1. In₃Ga₂As₃Sb₂ in #44, uniaxial strain ε = +1.5% along [010]: PBEsol volume 28.5 Å^3/atom
2. CaYSeS in #160: PBEsol E_f -2.06 eV/atom
3. NbRu4Al3 in I4/mmm: vdW-DF (remark: doubtful: it includes the strain energy of another functional's geometry) energy difference ΔE with respect to the P4/mmm ordered configuration 19.33 meV/atom
4. BeCd₂SSe₂ in #8: TASK hole effective mass mh* harmonically averaged over directions 0.445 m₀
5. Sc2CoGaGe in C2/m, -3% uniaxial strain along [100]: r²SCAN longest Co–neighbour distance in the first coordination sphere 2.524 Å, average strain perpendicular to the loading direction 0.892 %
6. Fe₂Au₅Si in #55: PBEsol (remark: not the ground state) volume 15.5 Å^3/atom
7. InGaSbAs in #6: r²SCAN average nearest-neighbor distance at the 4-coordinate Sb site 2.714 Å
8. Nb₂RuMo in #123: r²SCAN (remark: doubtful: differences from other cells or methods may come from unequal k-meshes, smearings or other settings) elastic constant C44 78.93 GPa
9. Lu₃Si₅N₉O in #57: SevenNet-0 (machine-learned potential) Voigt–Reuss–Hill shear modulus 101.2 GPa, polycrystalline Young's modulus (Hill) 254.9 GPa, VRH Poisson's ratio 0.259, vL (polycrystal) 6.987 km/s, speed of sound (shear waves, polycrystal) 3.984 km/s, Debye temperature from elastic wave velocities 581.0 K
10. Lu₅Cu₄Al in #123: r²SCAN calculated bandgap energy 0.00 eV
11. Cs2GeClBr5 in I4mm: r²SCAN E_f -1.46 eV/atom
12. Sc2CuO4 in I4/mmm: HSE06 volume 10.6 Å^3/atom
13. ZrTi₇N₄ in #38: PBEsol volume 12.5 Å^3/atom
14. Hf₂Sn₃Te₁₀ in #12: rev-vdW-DF2 E_f -0.37 eV/atom
15. UAl3 in Pm-3m: HSE06 (remark: not the ground state) net magnetization 0.70 Bohr magnetons per atom
16. Mg5Ag6Ga in Immm: PET-MAD-S 1.6 (machine-learned potential) (remark: without LO-TO splitting) highest Γ-point phonon frequency 256 cm-1
17. C₈H₆Se₂ in #14: HSE06+D3 a-axis lattice constant 9.425 Å, length of lattice vector b 5.841 Å, c-axis lattice parameter 8.045 Å, D_calc 2.129 g/cm³, mean nearest-neighbour (NN) spacing 1.214 Å, lattice angle β of the conventional cell 113.6 degrees
18. PbCu3InS4 in Ama2: vdW-DF2 calculated direct band gap 0.831 eV
19. PtMnO₂ in #166, in the PtCoO₂ lattice: PBEsol (remark: doubtful) avg. Fermi velocity vF 3.491 10⁵ m/s
20. Rb₃K₂LiP₂ in #166: r²SCAN elastic constant C33 40.49 GPa, elastic constant C44 4.27 GPa, VRH Poisson's ratio 0.291, vL (polycrystal) 3.246 km/s, speed of sound (shear waves, polycrystal) 1.761 km/s, Debye temperature from elastic wave velocities 184.0 K
21. MgSc₂SnO₆ in #146: DD-RSH-CAM calculated direct band gap 6.690 eV
22. Hf₆IrGa₂ in #189, pressurized to 8 GPa: HSE06 calculated bandgap energy 0.00 eV
23. TiVO₄ in #26: MACE-MPA-0 (machine-learned potential) (remark: without LO-TO splitting) highest Γ-point phonon frequency 691 cm-1
24. NaNbO₃ in #99, applied [001]–[110] shear of +3.6%: HSE06 calculated direct band gap 4.390 eV, strain energy 2.174 meV/atom, shear stress 1.925 GPa [experiment: unstrained NaNbO3 (Pbcm): smallest direct gap 4.45 eV (295 K, spectroscopic ellipsometry)]
25. Ta₃NbO₁₀ in #8, pressurized to 8 GPa: TM volume 12.3 Å^3/atom
26. RbCdCO3H in P-6m2: PBEsol calculated direct band gap 0.933 eV
27. Mn₅Pt₄Au in #123: r²SCAN (remark: not the ground state) bulk modulus K 165 GPa
28. PbTa₂O₆ in #123: r2SCAN0 calculated bandgap energy 4.41 eV
29. Sc₂Rh₄ZnPb in #166: r²SCAN elastic constant C33 267.6 GPa, elastic constant C44 68.36 GPa, VRH Poisson's ratio 0.306, vL (polycrystal) 5.087 km/s, speed of sound (shear waves, polycrystal) 2.691 km/s, Debye temperature from elastic wave velocities 356.1 K
30. PtPdSi in F-43m: PBEsol E_f -0.73 eV/atom
31. Al6VCrMn8 in I4/mmm: PBEsol (remark: doubtful) density of states within about 0.4 eV of the Fermi energy 0.823 states/eV per atom, spin polarization ratio near the Fermi energy -55.27 %, Voigt–Reuss–Hill shear modulus 96.72 GPa, polycrystalline Young's modulus (Hill) 247.0 GPa, elastic constant C11 319.6 GPa, elastic constant C12 101.4 GPa
32. Ba₄Zr₃Se₁₀ in #139: HSE06 calculated direct band gap 1.095 eV